First-principles data

Q: What does r²SCAN give for a Tl atom occupying a Ga lattice site (site 1 of 2) in monoclinic Al₃Ga₂InSb₆ [No. 6] (substituted fraction x = 1/8)?
A: The lattice constant a is 6.241 Å, the b-axis lattice constant is 4.413 Å, the unit cell dimension c is 13.26 Å, the doped-site bond distance d_avg, averaged over the 4 nearest neighbours is 2.847 Å and the change in cell volume per atom is 1.037 %.

Experiment gives undoped GaS (P63/mmc) a band gap of 2.55 eV (derivative of transmittance and reflectance spectra).
Q: What does rVV10 give for Ta substituting for Ga in β-GaS [P63/mmc] (1 in 16)?
A: The calculated largest energy gap near the Fermi level is 0.774 eV and the calculated HOMO-LUMO gap is 0.000 eV.

Q: What does r²SCAN+D3(BJ)+SOC give for the (010) surface of orthorhombic dihafnium nitride (Hf₂N) [No. 58] (8.2 Å slab)?
A: The density of states within about 0.2 eV of the Fermi energy is 0.771 states/eV per atom.

Experimentally, Y2O3 (Ia-3) has an electron affinity of 1.84 eV.
Q: What does EV93 give for the (001) Gd2S3-type yttrium(III) oxide surface (19.2 Å slab)?
A: The conduction band minimum below the vacuum level is 1.55 eV.

Task: estimate the HSE06 result for trigonal Al₃La₉N₂ [No. 164].
Answer: density of states within about 0.4 eV of the Fermi energy 0.605 states/eV per atom

Q: What does HSE06 give for a Co atom occupying a Sn lattice site in rhombohedral SnAu₅ [No. 155] (substituted fraction x = 1/4) (remark: doubtful)?
A: The density of states within about 0.4 eV of the Fermi energy is 0.286 states/eV per atom.

Q: What does r²SCAN give for the (010) orthorhombic Lu₂S₂Te surface [No. 71] (10.4 Å slab)?
A: The conduction band minimum below the vacuum level is 3.42 eV.

Task: estimate the PBEsol result for the (001) surface of Fe2Ni [Pnma] (11.3 Å film).
Answer: E_surf 2.72 J/m^2

Q: What does r²SCAN give for Cd3Zn3S2Se4 [Pm]?
A: The direction-averaged hole mass m_h (harmonic mean) is 0.344 mₑ.

Task: estimate the r²SCAN result for the (100) surface of Hf4Se [I-42d] (8.2 Å film).
Answer: E_surf 1.62 J/m^2

Q: What does r²SCAN give for the (100) tetragonal WTa₂Si₂ surface [No. 127] (13.1 Å slab)?
A: The E_surf is 2.48 J/m^2.

Task: estimate the LDA result for orthorhombic MoVNbSi₂ [No. 65] (remark: doubtful: it includes the strain energy of another functional's geometry).
Answer: mixing energy relative to Nb₂MoSi₂ and V₂MoSi₂ in the P4/mbm structure 17.17 meV per atom

Task: estimate the PBEsol result for a vanadium atom occupying an Al lattice site (4-fold site) in rhombohedral tetraaluminium tricarbide [No. 166] (substituted fraction x = 1/36) (remark: doubtful: the moment doesn't fit the electron count, so bands are partly filled on this k-mesh).
Answer: total magnetization of the cell 1.546 Bohr magnetons and largest single-site spin moment (m_max) 0.912 Bohr magnetons

Q: What does HSE06 give for a neutral O interstitial defect in tetragonal VNbTi [No. 129] (24-site supercell)?
A: The density of states within about 0.4 eV of the Fermi energy is 0.925 states/eV per atom.

Task: estimate the PBEsol result for a neutral Te vacancy defect in hexagonal Ni₂Y₂Te [No. 187] (35-site supercell).
Answer: density of states within about 0.4 eV of the Fermi energy 0.918 states/eV per atom

Task: estimate the PBEsol result for an I atom occupying a Te lattice site (next to 3 Ga) in a sheet of Ga₄In₂Te₃S₃ (substituted fraction x = 1/9) (remark: doubtful).
Answer: work function Φ 4.20 eV

Q: What does PBEsol give for the (100) tetragonal NiZr₄Ge surface [No. 97] (6.5 Å slab)?
A: The work function Φ is 3.18 eV.

Q: What does PBEsol give for tetragonal GaHgCdLiTe₄ [No. 82]?
A: The K_0 is 35 GPa.

Task: estimate the PBEsol result for hexagonal InZrSc [No. 194].
Answer: second-order elastic constant C44 50.13 GPa, Poisson's ratio ν_H in the Hill approximation 0.283, polycrystalline longitudinal elastic wave velocity v_l 4.844 km s⁻¹, aggregate shear-wave velocity V_S 2.664 km s⁻¹ and Debye temperature derived from elastic moduli 316.7 K

Task: estimate the optB86b-vdW result for an As atom occupying a Si lattice site (site 6 of 6) in rhombohedral ordered Sn₀.₁Ge₀.₃Si₀.₆ [No. 160] (substituted fraction x = 1/42) (remark: doubtful: it includes the strain energy of another functional's geometry).
Answer: ΔE_sub 0.56 eV

Q: What does vdW-DF-cx give for the (110) monoclinic Pt₂La₃Si₄ surface [No. 12] (7.8 Å slab)?
A: The work function Φ is 3.24 eV.

Task: estimate the PET-MAD-S 1.6 (machine-learned potential) result for the (010) surface of HfTiGe4 [Amm2] (5.6 Å film) (remark: doubtful: the cells may differ in a second way, such as a distortion that only some of them made, so their differences needn't come from the stated change).
Answer: E_surf 1.73 J/m^2

Q: What does r²SCAN+SOC give for Cd substituting for Zn in Sc6ZnIn [P4/mmm] (1 in 4)?
A: The density of states within about 0.4 eV of the Fermi energy is 1.336 states/eV per atom.

Task: estimate the r²SCAN result for a neutral Ir vacancy defect in monoclinic IrNb₂Si₂ [No. 12] (30-site supercell).
Answer: density of states within about 0.4 eV of the Fermi energy 0.459 states/eV per atom